Calculated properties

formula  symmetry  system  experimental value  theory  remark  result
Bi2K4O5  P-1, No. 2  gap: HSE06  -  the Bethe-Salpeter equation (on r²SCAN's bands, from HSE06's gap)  -  first bright exciton energy (based on the HSE06 gap) 2.69 eV
Pd5Sr  P6/mmm, No. 191  -  density = 9.266 g/cm³ (Cu5Ca type)  r2SCAN  -  density 9.24 g/cm^3; energy above the convex hull of competing phases -12 meV/atom; crystal binding energy relative to isolated atoms 4.10 eV/atom; DOS(E_F) 0.87 per eV per atom
Al5AgS8  F-43m, No. 216  -  -  DD-r²SCANH with spin-orbit coupling  -  smallest vertical gap relative to the band gap E_g, both from DD-r2SCANH 0.01 eV
Sn4Hf5  P63/mcm, No. 193  -  -  r²SCAN+rVV10  -  elongation of the Wulff shape 1; particle flatness (Wulff model) 1.06; dominant facet family's share of the equilibrium crystal shape (ECS) area 50 %; mean surface energy of the equilibrium morphology 1.656 J m⁻²; ΔE_f (5 nm particle) -0.207 eV/atom; sphericity of the Wulff shape 0.96
(11-22) TiS surface  P-6m2, No. 187  -  -  LDA  -  γ_surf 2.02 J m⁻²
ZrSc8N6  R-3, No. 148  -  -  r2SCAN  -  heat of formation -1.73 eV/atom
Sc2Se3O9  P63/m, No. 176  -  -  G₀W₀@r²SCAN  -  theoretical E_g,dir − E_g (G0W0, no excitonic effects) 0.12 eV
rock-salt ZrN  Fm-3m  -  -  r2SCAN  -  surface energy of the most stable facet and termination in the N-rich limit 1.55 J m⁻²; WF of the most easily formed facet in its most stable termination at the nitrogen-rich chemical potential limit 2.09 eV
CuYSrS3  Pnma, No. 62  -  -  HSE06  -  heat of formation -1.90 eV/atom
(041) ZnLiI3 surface  Cmc21, No. 36  -  -  r²SCAN+rVV10  perhaps lowered by a distortion  γ_surf 0.23 J m⁻²
(103) BiLa2O2 surface  I4/mmm, No. 139  -  -  r2SCAN  -  r²SCAN adsorption energy E_ads of molecularly adsorbed H2 -0.08 eV
Al2SiTe  I-42d  -  -  HSE06  -  theoretical lowest direct bandgap 1.59 eV; theoretical fundamental gap including spin–orbit effects 1.46 eV
Ca3Al3N5  P-1  (-121) surface  -  r²SCAN+rVV10  -  γ_surf 1.44 J m⁻²
ZrGd2O5  P21/c, No. 14  -  -  r2SCAN  -  shear modulus 73 GPa; Young modulus 190 GPa
BaSrGdBiO6  P-1  -  -  HSE06  -  theoretical band gap E_g 3.54 eV
Cu3PSe2S2  Pmn21  Co on Cu's site  -  r²SCAN, against HSE06's band edges  -  donor level below the CBM 1.01 eV; defect acceptor level above the valence band edge 1.51 eV; deepest defect transition level, from the nearer of the VBM and CBM 0.56 eV
(001) TaSe3 surface  P21/m, No. 11  -  -  r²SCAN+D4  -  E_vac − E_F 5.51 eV
NaSbP2O8  C2/m, No. 12  -  -  r²SCAN+rVV10  -  density 3.77 g/cm^3; energy above the convex hull of competing phases 9 meV/atom; crystal binding energy relative to isolated atoms 4.99 eV/atom
ScBiTeO6  P-31c, No. 163  -  -  r²SCAN+rVV10, without spin-orbit coupling, averaged at 300 K, over all directions  -  average hole effective mass 0.66 m0
Ga3IrSr  Cmcm, No. 63  -  -  r2SCAN  -  V/N 20.0 Å3/atom
(101) Zn2NiSr3 surface  Pnma, No. 62  ISPIN = 1  -  r²SCAN+rVV10  -  E_vac − E_F 2.49 eV
Zr7HfFe8Ca12Si4O48  P-1, No. 2  -  -  r²SCAN+U  -  density 4.34 g/cm^3; energy above the convex hull of competing phases 0 meV/atom
(001) parkerite-type Bi2Rh3S2 surface  -  -  -  BEEF-vdW, on RPBE's structures  -  adsorption energy ΔE_H calculated with the BEEF-vdW functional 0.46 eV; adsorption energy ΔE_S calculated with the BEEF-vdW functional 0.43 eV; difference in adsorption energies ΔE_ads(H) − ΔE_ads(S) at the BEEF-vdW level 0.03 eV
ilmenite-type MnGeO3  R-3, No. 148  -  MnGeO3 (Pbca): volume = 12.07 Å³/atom (diffraction)  r2SCAN  -  V/N 10.4 Å3/atom